DFT results

Within r2SCAN, hafnon (HfO4Si) is found to have a modulus of rigidity of 114 GPa, a Young's modulus (Y) of 296 GPa, a Poisson ratio (ν) of 0.29, a mass density of 6.95 g/cm³, a bulk modulus under hydrostatic loading of 235 GPa and an A^U of 1.0. Experiment gives HfO4Si (I41/amd) a Young's modulus of 297 GPa (powder, nanoindentation) and a density of 6.97 g/cm³ (hafnon (zircon type)).
Within r2SCAN, AgCa4Pd3 [P4/mmm, No. 123] is found to have an intensity reflection coefficient at 450 nm of 50 %, an intensity reflection coefficient at 550 nm of 70 %, an intensity reflection coefficient at 633 nm of 78 % and an intensity reflection coefficient at 650 nm of 78 %.